Simulation summary

revPBE run on antifluorite Li2S (Fm-3m), +3% shear strain between [110] and [001] finished: calculated band gap = 3.54 eV
GW (G₀W₀@PBE) run on zinc-blende ZnS (F-43m), at 1.5 GPa finished: calculated band gap = 3.45 eV [measured: ZnS (zinc blende, F-43m) at ambient pressure: band gap 3.7 eV]
TPSS run on PbAg (P4/mmm) finished: calculated band gap = 0.00 eV
HSEsol run on NbCoSn (F-43m) finished: calculated band gap = 1.46 eV
DFT-PBEsol run on B1 sodium chloride finished: calculated band gap = 5.02 eV [measured: band gap 8.8 eV (single crystal, approximate, from Wannier-Mott exciton series limit)]
DFT-HSE06 run on GeSSe (P3m1), -0.5% uniaxial strain parallel to [0001] finished: calculated band gap = 0.68 eV
HSE06@PBE run on GaAlN2 (P4/mmm), +2.4% biaxial strain in the (001) plane finished: calculated band gap = 2.21 eV
DFT-PBE run on Cd3MgS4 (P-4m2) finished: calculated band gap = 1.44 eV
DFT-HSE06 run on half-Heusler NiHfSi finished: calculated band gap = 0.91 eV
DFT-PBEsol run on AlBP2 (P-4m2) finished: calculated band gap = 0.51 eV
vdW-DF-cx run on PtTe (P6_3/mmc), keeping the ZrTe lattice finished: calculated band gap = 0.00 eV [measured: unstrained PtTe (orthorhombic): band gap 0 eV (a metal, no gap)]
GW (G₀W₀@PBEsol) run on LiF (lithium fluoride) (Fm-3m), 1.5 GPa finished: calculated band gap = 13.67 eV [measured: LiF (Fm-3m) at ambient pressure: band gap 14.2 eV]